Computed values

- Rh3La2Ge (space group R-3m, #166), -1.5% biaxial strain in the (0001) plane: r2SCAN lowest optical-branch frequency at the BZ center (negative for an imaginary mode) 68.79 cm^-1
- Cu2InFeSe4 (space group I-42m): r2SCAN V/N 22.9 A^3/atom
- Al2InN3 (space group P3m1, #156): BLYP V/N 12.9 A^3/atom
- BiMgSbF12 (space group P1, #1): r2SCAN+D3(BJ) lattice constant a 5.002 Å, unit-cell edge length b 5.405 Å, c-axis lattice parameter 8.648 Å, mass per unit volume 4.872 g/cm3, mean nearest-neighbour distance 1.936 Å, minimum first-shell coordination distance d_min of F 1.852 Å
- ZrS (space group P4/nmm), +1% biaxial strain in the (001) plane: r2SCAN V/N 18.2 A^3/atom; vs experiment: unstrained ZrS (P4/nmm): volume = 19.88 Å³/atom (diffraction)
- InAsS3 (space group C2/m, #12), on the lattice of InSbS3: sX-LDA calculated energy band gap 1.27 eV
- ordered PbZnS1.5Se0.5 (space group R3m, #160): r2SCAN orientationally averaged effective hole mass (harmonic average) 0.762 m₀
- Hg2I4BrCl (space group P1): SCAN+rVV10 formation energy per atom -0.55 eV atom⁻¹
- Ag2BeGeTe3Se (space group P1, #1), -1.5% biaxial strain in the (001) plane: r2SCAN V/N 27.0 A^3/atom
- RuCu (space group Amm2): r2SCAN+rVV10 V/N 12.5 A^3/atom
- LaHf2Ga2 (space group I4/mmm): HSE06 (remark: doubtful: it includes the strain energy of another functional's geometry) formation energy per atom -0.41 eV atom⁻¹
- Rb2Au2SeS3 (space group Amm2): mTASK conduction-band effective mass 0.79 m₀